DFT results

We ran PBEsol on GaAlN2 [R3m] (R3m order with 50% unlike pairs) and found that its computed band gap is 2.6 eV.

When PtHfS4 [P2/m, #10] (+3% biaxial strain in (100), no Poisson relaxation) is calculated with HSE06@PBE, the computed band gap is 1.4 eV.

When ordered Ge0.5Si0.5O2 [P21/c, #14] (uniaxial strain ε = +1% along [001]) is calculated with PBEsol, the computed band gap is 2.5 eV.

When Ta2AgCu3 [P3m1] is calculated with PBEsol, the computed band gap is 0.0 eV.

When vacancy-ordered double perovskite Cs2TeCl6 [Fm-3m, #225] is calculated with GLLB-SC, the computed band gap is 4.1 eV. As measured, Cs2TeCl6 (Fm-3m) has an optical gap of 2.51 eV (powder, optical absorption edge).

When VBiPb2O6 [P4/mmm, #123] is calculated with rev-vdW-DF2 (remark: not the ground state), the computed band gap is 0.0 eV.

When Pt3Co3FeMn [Pmmm, #47] is calculated with AM05, the computed band gap is 0.0 eV.

We ran vdW-DF-C09 on Cd3Sn5S8 [Fmm2] and found that its computed band gap is 0.0 eV.